Computed values

[PBE] SnGeSb4Te8 (#8), uniaxial [001] strain of +1%: average volume per atom = 34.8 Å³/atom
[LDA] cesium cobalt bromide Cs3CoBr5 (#140), (001) plane strained biaxially by -2%: average volume per atom = 34.3 Å³/atom; vs experimental value: unstrained Cs3CoBr5 (I4/mcm): volume = 37.39 Å³/atom (diffraction)
[PBE] ZrPtSi (Pnma): average volume per atom = 16.6 Å³/atom; vs experimental value: volume = 16.17 Å³/atom (295 K, diffraction)
[LDA] Al3P2As (#156): average volume per atom = 20.9 Å³/atom
[GFN1-xTB (tight binding)] GeSi3 (Cm), -2% biaxial strain in the (001) plane: average volume per atom = 21.9 Å³/atom
[r²SCAN] titanium nickel silicide Ti3NiSi4 (#6), uniaxial [010] strain of +1%: average volume per atom = 14.1 Å³/atom
[BLYP] La2PN (#123): average volume per atom = 24.7 Å³/atom
[PBE] In5As2Sb3 (#160): average volume per atom = 33.7 Å³/atom
[PBEsol] In3AlP3As (Aem2), +0.5% uniaxial strain along [010]: average volume per atom = 24.6 Å³/atom
[PBEsol] MgZnGe2O4 (#6), Pm ordering, 50% unlike pairs: average volume per atom = 13.9 Å³/atom
[PET-OMat-S (machine-learned potential)] 4H-SiC (#186), initial space group P63mc, form 1: average volume per atom = 10.5 Å³/atom; vs experimental value: SiC (R3m): volume = 10.33 Å³/atom (diffraction)
[PBE] SnGe2S3 (#164): average volume per atom = 21.6 Å³/atom
[LDA] nickel cadmium silicide Ni4Cd3Si3 (#6): average volume per atom = 14.1 Å³/atom
[rigid-ion Morse (force field)] chromium iron oxide CrFeO3 (#148): average volume per atom = 9.7 Å³/atom
[PBEsol] Zr3Mo3GaSn (R3), at 9 GPa: average volume per atom = 17.0 Å³/atom
[PBE] cesium rubidium manganese chloride CsRbMnCl4 (#107), without spin polarization: average volume per atom = 28.3 Å³/atom